DFT results

| compound | space group | system | functional | result | measured |
|---|---|---|---|---|---|
| GaN (gallium(III) nitride) | - | (10-10) slab, 13.8 Å slab | GGA-PBEsol | surface energy 1.78 J/m2 | - |
| ordered In<sub>0.5</sub>Ga<sub>0.5</sub>N | P3m1, No. 156 | neutral vacancy on the N sublattice (next to 1 Ga and 3 In), vs. pure elements, 36 atoms/cell | GGA-PBE | defect formation energy 1.26 eV | - |
| Fe<sub>3</sub>Ga | - | (111)-oriented film, around 8 Å in thickness | RPBE | work function 4.61 eV | - |
| RhCo | P-6m2, No. 187 | (0001) biaxial strain, ε<sub>∥</sub> = +2% | r²SCAN | density of states within about 0.4 eV of the Fermi level 0.840 states/eV per atom; spin polarisation near the Fermi level -43.14 %; largest spin moment on one atom 2.181 μB | - |
| CuO (copper(II) oxide) | - | (101)-oriented film, around 8 Å in thickness | DFT-LDA | computed band gap 0.00 eV | - |
| SnSi2O6 | C2 | neutral Sn vacancy, 36-atom cell, from the pure elements | PET-OMat-S (machine-learned potential) | defect formation energy 11.57 eV | - |
| ordered MgS<sub>0.5</sub>Se<sub>0.5</sub> | P3m1, No. 156 | - | SevenNet-l3i5 (machine-learned potential) | energy of formation -1.33 eV/atom | - |
| ordered Mg<sub>0.25</sub>Cd<sub>0.5</sub>Zn<sub>0.25</sub>O | P3m1, No. 156 | Li-on-Mg substitution, 1 out of 4 | PET-OMat-S (machine-learned potential) | substitution energy 2.85 eV | - |
| demicheleite-(I) (BiSI) | Pnma | (010) surface, 6.2 Å film | GGA-PBEsol | electron affinity 4.12 eV | BiSI (Pnma): electron affinity 4.3 eV (film, nanostructure, UPS ionisation energy minus optical gap) |
| HfPdSi (010) surface | Pnma, No. 62 | 7.7 Å slab | GGA-PBEsol | surface energy 2.53 J/m2 | - |
| CaMn<sub>2</sub>PAs | P3m1, No. 156 | - | MACE-MPA-0 (machine-learned potential) | bulk modulus 62 GPa | - |
| CaZrTe3 | Pnma | - | GGA-PBE | energy of formation -1.10 eV/atom | - |